Computed values

Task: estimate the DFT-PBEsol result for NaCdTeI (space group R3m) (remark: without LO-TO splitting).
Answer: highest phonon wavenumber at q = 0 (without LO–TO splitting) 148 cm^-1

Task: estimate the r2SCAN+SOC result for Ti$_5$Pt$_3$ (space group Cmmm).
Answer: DOS within ~0.2 eV of E$_F$ 1.137 states/eV per atom

Task: estimate the DFT-PBEsol result for MnIn (space group P6/mmm).
Answer: E$_f$ 0.3 eV/atom

Q: What does PET-OMAD-S (machine-learned potential) give for scheelite-type yttrium vanadate (space group I4$_1$/a) (remark: without LO-TO splitting)?
A: The highest phonon wavenumber at q = 0 (without LO–TO splitting) is 818 cm^-1.
As measured, it has a highest zone-centre phonon of 828 cm⁻¹ (Raman scattering).

Q: What does r2SCAN+D3(BJ)+SOC give for Rb$_2$MgThSe$_4$ (space group P2/m)?
A: The electron effective mass m* is 0.74 m₀.

Q: What does DFT-PBEsol give for GaCu$_3$ (space group Pm$\bar{3}$m)?
A: The E$_f$ is -0.1 eV/atom.

Q: What does r2SCAN+SOC give for ZrAgPdAl (space group F$\bar{4}$3m)?
A: The atomic volume is 17 Å³/atom.

Task: estimate the DFT-PBEsol result for MgHfZrAg (space group P4mm).
Answer: lowest optical-branch frequency at the BZ center (negative for an imaginary mode) 97.10 cm^-1, phonon-induced electrical resistivity parallel to the basal plane at room temperature 19.53 micro-ohm cm, phonon-limited resistivity along the c axis at room temperature 18.78 micro-ohm cm, electron-phonon coupling strength λ 0.258 and mean free path l$_e$ of conduction electrons at room temperature 10.70 nm